{"compound": "Ba2PbGeF12", "space_group": "C2/m", "system": "-3% uniaxial strain along [010]", "method": "DFT (PBEsol)", "a [Å]": 6.569, "length of lattice vector b [Å]": 7.237, "lattice parameter c [Å]": 10.16, "ρ_calc [g/cm^3]": 5.516, "average nearest-neighbor distance [Å]": 2.041, "shortest Ge–neighbor distance in the first coordination shell [Å]": 1.812}
{"compound": "MoReTa2S8", "space_group": "Pmm2", "method": "TPSS", "near-Fermi-level density of states (DOS, window half-width ≈ 0.4 eV) [states/eV per atom]": 0.476}
{"compound": "SnSb2O6", "space_group": "R3", "method": "HSE06 hybrid DFT", "computed lowest direct bandgap [eV]": 3.159}
{"compound": "YSc2AlN4", "space_group": "Cmme", "method": "PET-OMAD-S (machine-learned potential)", "Voigt–Reuss–Hill shear modulus [GPa]": 143.4, "polycrystalline Young's modulus (Hill) [GPa]": 345.0, "maximum phonon frequency at Γ (simulation cell) [cm⁻¹]": 715.0, "energy per atom referenced to the I4/mmm atomic arrangement [meV/atom]": 26.25, "isotropic Poisson ratio (VRH)": 0.203, "isotropic aggregate V_P [km/s]": 8.990}
{"compound": "SnMgO3", "space_group": "C2/m", "method": "MACE-MPA-0 (machine-learned potential)", "volume [Å3/atom]": 12.7}
{"compound": "FeSe", "space_group": "P63mc", "measured": "FeSe (P4/nmm): density 6.7 g/cm³ (300 K)", "method": "rev-vdW-DF2", "ρ_calc [g/cm^3]": 6.925, "average nearest-neighbor distance [Å]": 2.290, "a [Å]": 3.142, "lattice parameter c [Å]": 7.564, "minimum distance from Fe to any other atom [Å]": 2.290}
{"compound": "NaNCO", "space_group": "R3m", "system": "+1.6% axial strain in the [0001] direction", "method": "DFT (PBE)", "static dielectric constant": 4.8}
{"compound": "CuTaS3", "space_group": "Pnma", "measured": "optical gap 1.0 eV (roughly, at an unstated temperature, by diffuse reflectance, on a powder)", "method": "PBE0", "remark": "doubtful: the step to a band edge, which was taken from another method's bands, may not hold here", "computed band gap E_g [eV]": 1.83}
{"compound": "ZrO2", "space_group": "P42/nmc", "system": "(001) in-plane biaxial strain of -1.5%", "measured": "unstrained ZrO2 (tetragonal, P42/nmc): band gap 5.8 eV", "method": "r2SCAN+SOC", "computed band gap E_g [eV]": 4.75}
{"compound": "ordered ZnSn0.25Ge0.25Si0.5N2", "space_group": "P1", "system": "(001) in-plane biaxial strain of -3%", "method": "DFT (PBE)", "a [Å]": 5.075, "length of lattice vector b [Å]": 5.333, "lattice parameter c [Å]": 6.633, "ρ_calc [g/cm^3]": 5.746, "average nearest-neighbor distance [Å]": 1.837, "shortest N–neighbor distance in the first coordination shell [Å]": 1.726}
{"compound": "Fe9Co5Ni2", "space_group": "P4/mmm", "method": "MEAM (force field)", "stiffness matrix element C44 [GPa]": 143.1, "isotropic Poisson ratio (VRH)": 0.351, "isotropic aggregate V_P [km/s]": 5.981, "polycrystalline transverse sound velocity [km/s]": 2.862, "elastic Debye temperature θ_D [K]": 423.3}
{"compound": "ordered In0.5Al0.5N", "space_group": "R-3m", "method": "WC", "formation energy [eV per atom]": -0.45}
{"compound": "Al3PSb2", "space_group": "I-4m2", "method": "SevenNet-0 (machine-learned potential)", "remark": "without LO-TO splitting", "highest optical phonon frequency at Γ [cm⁻¹]": 357}
{"compound": "ordered ZrS1.25Te0.5Se0.25", "system": "free-standing 2D crystal", "method": "DFT (PBE)", "remark": "doubtful", "work function Φ [eV]": 5.08}
{"compound": "orthorhombic ScLaO3", "system": "+3% axial strain in the [001] direction", "measured": "unstrained ScLaO3 (Pnma): volume 13.31 Å³/atom (diffraction)", "method": "PET-OMat-S (machine-learned potential)", "volume [Å3/atom]": 13.7}
{"compound": "L12 PtFe3", "space_group": "Pm-3m", "measured": "a = 3.727 Å (Cu3Au type (L1_2))", "method": "DFT (PBEsol)", "ρ_calc [g/cm^3]": 12.11, "average nearest-neighbor distance [Å]": 2.600, "a [Å]": 3.678, "avg. NN distance at the Fe site (12 neighbors) [Å]": 2.600}
{"compound": "ordered W0.5Mo0.5SSe", "system": "free-standing 2D crystal, uniaxial ε = +0.8% along the shortest lattice translation", "method": "DFT (PBE)", "min. optical phonon freq. at Γ (imag. as negative) [cm⁻¹]": 113.5}
{"compound": "WSSe", "system": "free-standing 2D crystal, uniaxial ε = +1% along the shortest lattice translation", "method": "r2SCAN meta-GGA", "CBM effective mass [mₑ]": 0.30}
{"compound": "As3Se2S", "space_group": "P-3m1", "system": "at a pressure of 20 GPa", "method": "DFT-LDA", "volume [Å3/atom]": 16.8}
{"compound": "Hf2TiKO6", "space_group": "Amm2", "method": "MACE-MPA-0+D3(BJ) (machine-learned potential)", "remark": "without LO-TO splitting", "highest optical phonon frequency at Γ [cm⁻¹]": 770}
{"compound": "CuPt-ordered GaP0.5As0.5", "measured": "GaP0.5As0.5 (alloy, F-43m): band gap 2.05 eV", "method": "DFT (PBEsol)", "computed band gap E_g [eV]": 0.96}
{"compound": "MoSeS", "space_group": "P-3m1", "system": "-0.5% axial strain in the [11-20] direction", "method": "GFN1-xTB (tight binding)", "remark": "doubtful: it relaxed to a cell whose proportions differ from the given one's by over 8%", "energy relative to the unstrained structure [meV/atom]": 0.191, "uniaxial tensile stress (negative in compression) [GPa]": -0.644}
{"compound": "ZrSiC2", "space_group": "R3m", "method": "DFT (PBEsol)", "CBM effective mass [mₑ]": 0.49}
{"compound": "Si2C", "space_group": "P3m1", "method": "DFT (PBEsol)", "volume [Å3/atom]": 12.6}